DFT results

When tetragonal FeTa4Si (No. 124) is calculated with r²SCAN, the max. atomic moment is 1.58 μ_B, the spontaneous magnetization is 0.00 T, the magnitude of the spin polarisation of the Fermi-level density of states is 0.00 % and the energetic preference for ferromagnetism over the lowest-lying alternative ordering is -18 meV per magnetic atom. We ran r²SCAN on SrInRuO5 (P212121) and found that its max. atomic moment is 1.42 μ_B, its spontaneous magnetization is 0.00 T and its energetic preference for ferromagnetism over the lowest-lying alternative ordering is -40.4 meV per magnetic atom. We ran r2SCAN+rVV10 on monoclinic Ag3Co3Sb4 (No. 11) and found that its max. atomic moment is 0.57 μ_B, its spontaneous magnetization is 0.00 T, its magnitude of the spin polarisation of the Fermi-level density of states is 0.00 % and its energetic preference for ferromagnetism over the lowest-lying alternative ordering is -4 meV per magnetic atom. We ran r²SCAN on orthorhombic La7B (No. 25) (remark: the magnetic order is undecided) and found that its max. atomic moment is 0.33 μ_B, its spontaneous magnetization is 0.00 T, its magnitude of the spin polarisation of the Fermi-level density of states is 2 % and its energetic preference for ferromagnetism over the lowest-lying alternative ordering is -157 meV per magnetic atom. We ran GGA-PBEsol on CoNi (P-6m2) and found that its max. atomic moment is 1.70 μ_B, its spontaneous magnetization is 1.30 T, its magnitude of the spin polarisation of the Fermi-level density of states is 68 % and its energetic preference for ferromagnetism over the lowest-lying alternative ordering is 87 meV per magnetic atom. When CoNi (alloy, Fm-3m) is measured, the saturation moment per atom is 1.235 μB (magnetic induction). When CoNi (Fm-3m) is measured, the ordered moment is 1.8 μB (for Co, neutron diffraction). We ran r²SCAN on triclinic RhPt3O5 (No. 1) and found that its max. atomic moment is 0.75 μ_B, its spontaneous magnetization is 0.00 T, its magnitude of the spin polarisation of the Fermi-level density of states is 0.00 % and its energetic preference for ferromagnetism over the lowest-lying alternative ordering is -5 meV per magnetic atom. When tetragonal Al2Mn9Ti9 (No. 84) is calculated with GGA-PBEsol, the max. atomic moment is 1.06 μ_B, the spontaneous magnetization is 0.27 T, the magnitude of the spin polarisation of the Fermi-level density of states is 52 % and the energetic preference for ferromagnetism over the lowest-lying alternative ordering is 8 meV per magnetic atom. When monoclinic VNi3O5 (No. 11) is calculated with r2SCAN+U, the max. atomic moment is 1.70 μ_B, the spontaneous magnetization is 0.39 T and the energetic preference for ferromagnetism over the lowest-lying alternative ordering is -55 meV per magnetic atom. When orthorhombic TiNiYS5 (No. 55) is calculated with r2SCAN+rVV10, the max. atomic moment is 0.79 μ_B, the spontaneous magnetization is 0.08 T, the magnitude of the spin polarisation of the Fermi-level density of states is 100 % and the energetic preference for ferromagnetism over the lowest-lying alternative ordering is 13 meV per magnetic atom. We ran r2SCAN+U on tetragonal V2Ti3O8 (No. 134) and found that its max. atomic moment is 1.88 μ_B, its spontaneous magnetization is 0.00 T and its energetic preference for ferromagnetism over the lowest-lying alternative ordering is -161 meV per magnetic atom. When tetragonal Mn2MgCSb (No. 123) is calculated with r²SCAN, the max. atomic moment is 3.41 μ_B, the spontaneous magnetization is 0.00 T, the magnitude of the spin polarisation of the Fermi-level density of states is 0.00 % and the energetic preference for ferromagnetism over the lowest-lying alternative ordering is -173 meV per magnetic atom. We ran r²SCAN on monoclinic IrCu2O4 (No. 4) and found that its max. atomic moment is 0.57 μ_B, its spontaneous magnetization is 0.00 T, its magnitude of the spin polarisation of the Fermi-level density of states is 0.00 % and its energetic preference for ferromagnetism over the lowest-lying alternative ordering is -48 meV per magnetic atom. When orthorhombic PdMn2 (No. 63) is calculated with r²SCAN, the max. atomic moment is 3.97 μ_B, the spontaneous magnetization is 0.00 T, the magnitude of the spin polarisation of the Fermi-level density of states is 0.00 % and the energetic preference for ferromagnetism over the lowest-lying alternative ordering is -235 meV per magnetic atom. We ran r²SCAN on triclinic VCu3O6 (No. 2) and found that its max. atomic moment is 0.64 μ_B and its energetic preference for ferromagnetism over the lowest-lying alternative ordering is -34 meV per magnetic atom. We ran r2SCAN+U on hexagonal KMn3Fe2O11H3 (No. 176) and found that its max. atomic moment is 3.98 μ_B, its spontaneous magnetization is 0.00 T and its energetic preference for ferromagnetism over the lowest-lying alternative ordering is -38.5 meV per magnetic atom. We ran r²SCAN on rhombohedral ReMo2Ba4O12 (No. 166) and found that its max. atomic moment is 1.14 μ_B, its spontaneous magnetization is 0.00 T and its energetic preference for ferromagnetism over the lowest-lying alternative ordering is -128 meV per magnetic atom.